Computed values

warwickite MgScO(BO3), temperature: 300 by Boltzmann equation in r2SCAN => mean phonon thermal conductivity at 300 K calculated with the r2SCAN functional 6.36 W/(m K), smallest principal value of the lattice thermal conductivity tensor at 300 K from the Boltzmann transport equation with r²SCAN 4.71 W/(m K), max/min LTC anisotropy at 300 K (DFT-r2SCAN + BTE) 1.77, mean fractional phonon linewidth at T = 300 K from r²SCAN Boltzmann transport calculations 2.21 %, proportion of κL due to wave-like phonon tunnelling at 300 K (Boltzmann equation, r2SCAN) 10.09 %
LuMoO4 in P2/c, monoclinic, temperature: 300 by Boltzmann equation in r2SCAN (remark: without scattering by spins) => mean phonon thermal conductivity at 300 K calculated with the r2SCAN functional 6.13 W/(m K), smallest principal value of the lattice thermal conductivity tensor at 300 K from the Boltzmann transport equation with r²SCAN 4.92 W/(m K), max/min LTC anisotropy at 300 K (DFT-r2SCAN + BTE) 1.44
Zr8O3N in P2/m, monoclinic, temperature: 300 by Boltzmann equation in r2SCAN (remark: without scattering by electrons; metallic, and in good metals electrons carry most of the heat; the lattice part leaves out scattering by electrons, so may be too high) => mean phonon thermal conductivity at 300 K calculated with the r2SCAN functional 19.2 W/(m K), smallest principal value of the lattice thermal conductivity tensor at 300 K from the Boltzmann transport equation with r²SCAN 16.76 W/(m K), max/min LTC anisotropy at 300 K (DFT-r2SCAN + BTE) 1.25
ZrCuSiAs-type LaZnAsO, temperature: 300 by Boltzmann equation in r2SCAN => mean phonon thermal conductivity at 300 K calculated with the r2SCAN functional 6.2 W/(m K), smallest principal value of the lattice thermal conductivity tensor at 300 K from the Boltzmann transport equation with r²SCAN 3.18 W/(m K), max/min LTC anisotropy at 300 K (DFT-r2SCAN + BTE) 2.40, mean fractional phonon linewidth at T = 300 K from r²SCAN Boltzmann transport calculations 1.96 %, proportion of κL due to wave-like phonon tunnelling at 300 K (Boltzmann equation, r2SCAN) 2.49 %
Mg3ZnTe4 in I-42m, tetragonal, temperature: 300 by Boltzmann equation in r2SCAN => mean phonon thermal conductivity at 300 K calculated with the r2SCAN functional 12.1 W/(m K), smallest principal value of the lattice thermal conductivity tensor at 300 K from the Boltzmann transport equation with r²SCAN 12.04 W/(m K), max/min LTC anisotropy at 300 K (DFT-r2SCAN + BTE) 1.01, mean fractional phonon linewidth at T = 300 K from r²SCAN Boltzmann transport calculations 0.92 %, proportion of κL due to wave-like phonon tunnelling at 300 K (Boltzmann equation, r2SCAN) 0.73 %
monticellite (CaMgSiO4), temperature: 300 by Boltzmann equation in r2SCAN => mean phonon thermal conductivity at 300 K calculated with the r2SCAN functional 6.85 W/(m K), smallest principal value of the lattice thermal conductivity tensor at 300 K from the Boltzmann transport equation with r²SCAN 5.08 W/(m K), max/min LTC anisotropy at 300 K (DFT-r2SCAN + BTE) 1.53, mean fractional phonon linewidth at T = 300 K from r²SCAN Boltzmann transport calculations 1.54 %, proportion of κL due to wave-like phonon tunnelling at 300 K (Boltzmann equation, r2SCAN) 6.21 %; vs observed: thermal conductivity = 3.31 W/(m K) (polycrystal, 98.3% dense, 308 K, steady state on a machined disk)
CdGa4As4Se in R3m, temperature: 300 by Boltzmann equation in r2SCAN => mean phonon thermal conductivity at 300 K calculated with the r2SCAN functional 11.59 W/(m K), smallest principal value of the lattice thermal conductivity tensor at 300 K from the Boltzmann transport equation with r²SCAN 6.04 W/(m K), max/min LTC anisotropy at 300 K (DFT-r2SCAN + BTE) 2.38, mean fractional phonon linewidth at T = 300 K from r²SCAN Boltzmann transport calculations 0.82 %, proportion of κL due to wave-like phonon tunnelling at 300 K (Boltzmann equation, r2SCAN) 1.20 %
Hf3PtN in Pnma, temperature: 300 by Boltzmann equation in r2SCAN (remark: without scattering by electrons; metallic, and in good metals electrons carry most of the heat; the lattice part leaves out scattering by electrons, so may be too high) => mean phonon thermal conductivity at 300 K calculated with the r2SCAN functional 3.66 W/(m K), smallest principal value of the lattice thermal conductivity tensor at 300 K from the Boltzmann transport equation with r²SCAN 3.04 W/(m K), max/min LTC anisotropy at 300 K (DFT-r2SCAN + BTE) 1.45
AgMg2AlTe4 in I-4, tetragonal, temperature: 300 by Boltzmann equation in r2SCAN => mean phonon thermal conductivity at 300 K calculated with the r2SCAN functional 2.94 W/(m K), smallest principal value of the lattice thermal conductivity tensor at 300 K from the Boltzmann transport equation with r²SCAN 2.69 W/(m K), max/min LTC anisotropy at 300 K (DFT-r2SCAN + BTE) 1.14, mean fractional phonon linewidth at T = 300 K from r²SCAN Boltzmann transport calculations 1.44 %, proportion of κL due to wave-like phonon tunnelling at 300 K (Boltzmann equation, r2SCAN) 2.45 %
Al6C3N2 in R-3m, temperature: 300 by Boltzmann equation in r2SCAN => mean phonon thermal conductivity at 300 K calculated with the r2SCAN functional 24.38 W/(m K), smallest principal value of the lattice thermal conductivity tensor at 300 K from the Boltzmann transport equation with r²SCAN 22.23 W/(m K), max/min LTC anisotropy at 300 K (DFT-r2SCAN + BTE) 1.15, average frequency-normalised phonon broadening at 300 K at the r2SCAN level 1.3 %, proportion of κL due to wave-like phonon tunnelling at 300 K (Boltzmann equation, r2SCAN) 2.42 %
La2SnSe in R-3m, rhombohedral, temperature: 300 by Boltzmann equation in r2SCAN (remark: without scattering by electrons; metallic, and in good metals electrons carry most of the heat; the lattice part leaves out scattering by electrons, so may be too high) => mean phonon thermal conductivity at 300 K calculated with the r2SCAN functional 7.47 W/(m K), smallest principal value of the lattice thermal conductivity tensor at 300 K from the Boltzmann transport equation with r²SCAN 7.27 W/(m K), max/min LTC anisotropy at 300 K (DFT-r2SCAN + BTE) 1.04
LiTaTeO6 in P-31c, temperature: 300 by Boltzmann equation in r2SCAN => mean phonon thermal conductivity at 300 K calculated with the r2SCAN functional 12.81 W/(m K), smallest principal value of the lattice thermal conductivity tensor at 300 K from the Boltzmann transport equation with r²SCAN 10.39 W/(m K), max/min LTC anisotropy at 300 K (DFT-r2SCAN + BTE) 1.70, mean fractional phonon linewidth at T = 300 K from r²SCAN Boltzmann transport calculations 1.55 %, proportion of κL due to wave-like phonon tunnelling at 300 K (Boltzmann equation, r2SCAN) 3.35 %
C5N4 in I-4, tetragonal, temperature: 300 by Boltzmann equation in r2SCAN => mean phonon thermal conductivity at 300 K calculated with the r2SCAN functional 462.78 W/(m K), smallest principal value of the lattice thermal conductivity tensor at 300 K from the Boltzmann transport equation with r²SCAN 460.31 W/(m K), max/min LTC anisotropy at 300 K (DFT-r2SCAN + BTE) 1.02, mean fractional phonon linewidth at T = 300 K from r²SCAN Boltzmann transport calculations 0.10 %, proportion of κL due to wave-like phonon tunnelling at 300 K (Boltzmann equation, r2SCAN) 0.00 %
Bi2WO6 in Aea2, temperature: 300 by Boltzmann equation in r2SCAN => mean phonon thermal conductivity at 300 K calculated with the r2SCAN functional 1.97 W/(m K), smallest principal value of the lattice thermal conductivity tensor at 300 K from the Boltzmann transport equation with r²SCAN 1.22 W/(m K), max/min LTC anisotropy at 300 K (DFT-r2SCAN + BTE) 1.96, mean fractional phonon linewidth at T = 300 K from r²SCAN Boltzmann transport calculations 4.12 %, proportion of κL due to wave-like phonon tunnelling at 300 K (Boltzmann equation, r2SCAN) 30.01 %
Cd2SnSiP4 in I-4, tetragonal, temperature: 300 by Boltzmann equation in r2SCAN => mean phonon thermal conductivity at 300 K calculated with the r2SCAN functional 12.06 W/(m K), smallest principal value of the lattice thermal conductivity tensor at 300 K from the Boltzmann transport equation with r²SCAN 10.99 W/(m K), max/min LTC anisotropy at 300 K (DFT-r2SCAN + BTE) 1.15, mean fractional phonon linewidth at T = 300 K from r²SCAN Boltzmann transport calculations 1.00 %, proportion of κL due to wave-like phonon tunnelling at 300 K (Boltzmann equation, r2SCAN) 0.47 %
MgZnO2 in Pna21, orthorhombic, temperature: 300 by Boltzmann equation in r2SCAN => mean phonon thermal conductivity at 300 K calculated with the r2SCAN functional 25.65 W/(m K), smallest principal value of the lattice thermal conductivity tensor at 300 K from the Boltzmann transport equation with r²SCAN 24.05 W/(m K), max/min LTC anisotropy at 300 K (DFT-r2SCAN + BTE) 1.19, mean fractional phonon linewidth at T = 300 K from r²SCAN Boltzmann transport calculations 0.86 %, proportion of κL due to wave-like phonon tunnelling at 300 K (Boltzmann equation, r2SCAN) 0.99 %
Mg2Pt3O8 in P63mc, hexagonal, temperature: 300 by Boltzmann equation in r2SCAN => mean phonon thermal conductivity at 300 K calculated with the r2SCAN functional 17.99 W/(m K), smallest principal value of the lattice thermal conductivity tensor at 300 K from the Boltzmann transport equation with r²SCAN 7.77 W/(m K), max/min LTC anisotropy at 300 K (DFT-r2SCAN + BTE) 2.97, average frequency-normalised phonon broadening at 300 K at the r2SCAN level 0.9 %, proportion of κL due to wave-like phonon tunnelling at 300 K (Boltzmann equation, r2SCAN) 1.82 %
Ruddlesden-Popper Sr3Hf2O7 in Cmc21, orthorhombic, temperature: 300 by Boltzmann equation in r2SCAN => mean phonon thermal conductivity at 300 K calculated with the r2SCAN functional 2.5 W/(m K), smallest principal value of the lattice thermal conductivity tensor at 300 K from the Boltzmann transport equation with r²SCAN 2.16 W/(m K), max/min LTC anisotropy at 300 K (DFT-r2SCAN + BTE) 1.28, mean fractional phonon linewidth at T = 300 K from r²SCAN Boltzmann transport calculations 4.10 %, proportion of κL due to wave-like phonon tunnelling at 300 K (Boltzmann equation, r2SCAN) 26.00 %
WMo2O6 in P21/c, monoclinic, temperature: 300 by Boltzmann equation in r2SCAN (remark: without scattering by electrons; metallic, and in good metals electrons carry most of the heat; the lattice part leaves out scattering by electrons, so may be too high) => mean phonon thermal conductivity at 300 K calculated with the r2SCAN functional 26.42 W/(m K), smallest principal value of the lattice thermal conductivity tensor at 300 K from the Boltzmann transport equation with r²SCAN 20.73 W/(m K), max/min LTC anisotropy at 300 K (DFT-r2SCAN + BTE) 1.49
NaZn2InTe4 in I-4, temperature: 300 by Boltzmann equation in r2SCAN => mean phonon thermal conductivity at 300 K calculated with the r2SCAN functional 2.35 W/(m K), smallest principal value of the lattice thermal conductivity tensor at 300 K from the Boltzmann transport equation with r²SCAN 2.06 W/(m K), max/min LTC anisotropy at 300 K (DFT-r2SCAN + BTE) 1.21, mean fractional phonon linewidth at T = 300 K from r²SCAN Boltzmann transport calculations 1.75 %, proportion of κL due to wave-like phonon tunnelling at 300 K (Boltzmann equation, r2SCAN) 3.01 %
Ba3Sc4O9 in R-3, rhombohedral, temperature: 300 by Boltzmann equation in r2SCAN => mean phonon thermal conductivity at 300 K calculated with the r2SCAN functional 2.73 W/(m K), smallest principal value of the lattice thermal conductivity tensor at 300 K from the Boltzmann transport equation with r²SCAN 2.59 W/(m K), max/min LTC anisotropy at 300 K (DFT-r2SCAN + BTE) 1.08, mean fractional phonon linewidth at T = 300 K from r²SCAN Boltzmann transport calculations 3.90 %, proportion of κL due to wave-like phonon tunnelling at 300 K (Boltzmann equation, r2SCAN) 24.46 %
Cd4ZnTe5 in I-4, temperature: 300 by Boltzmann equation in r2SCAN => mean phonon thermal conductivity at 300 K calculated with the r2SCAN functional 4.51 W/(m K), smallest principal value of the lattice thermal conductivity tensor at 300 K from the Boltzmann transport equation with r²SCAN 4.22 W/(m K), max/min LTC anisotropy at 300 K (DFT-r2SCAN + BTE) 1.10, mean fractional phonon linewidth at T = 300 K from r²SCAN Boltzmann transport calculations 1.96 %, proportion of κL due to wave-like phonon tunnelling at 300 K (Boltzmann equation, r2SCAN) 2.54 %
LaMnSbO6 in P-31c, trigonal, temperature: 300 by Boltzmann equation in r2SCAN (remark: without scattering by spins) => mean phonon thermal conductivity at 300 K calculated with the r2SCAN functional 7.27 W/(m K), smallest principal value of the lattice thermal conductivity tensor at 300 K from the Boltzmann transport equation with r²SCAN 5.94 W/(m K), max/min LTC anisotropy at 300 K (DFT-r2SCAN + BTE) 1.34
Ag2BeSnSe4 in I-4, tetragonal, temperature: 300 by Boltzmann equation in r2SCAN => mean phonon thermal conductivity at 300 K calculated with the r2SCAN functional 0.794 W/(m K), smallest principal value of the lattice thermal conductivity tensor at 300 K from the Boltzmann transport equation with r²SCAN 0.68 W/(m K), max/min LTC anisotropy at 300 K (DFT-r2SCAN + BTE) 1.26, mean fractional phonon linewidth at T = 300 K from r²SCAN Boltzmann transport calculations 4.48 %, proportion of κL due to wave-like phonon tunnelling at 300 K (Boltzmann equation, r2SCAN) 13.41 %
InGeSe3 in R-3, rhombohedral, temperature: 300 by Boltzmann equation in r2SCAN+rVV10 => mean phonon thermal conductivity at 300 K calculated with the r2SCAN functional 3.52 W/(m K), smallest principal value of the lattice thermal conductivity tensor at 300 K from the Boltzmann transport equation with r²SCAN 1.20 W/(m K), max/min LTC anisotropy at 300 K (DFT-r2SCAN + BTE) 3.91, mean fractional phonon linewidth at T = 300 K from r²SCAN Boltzmann transport calculations 1.84 %, proportion of κL due to wave-like phonon tunnelling at 300 K (Boltzmann equation, r2SCAN) 3.32 %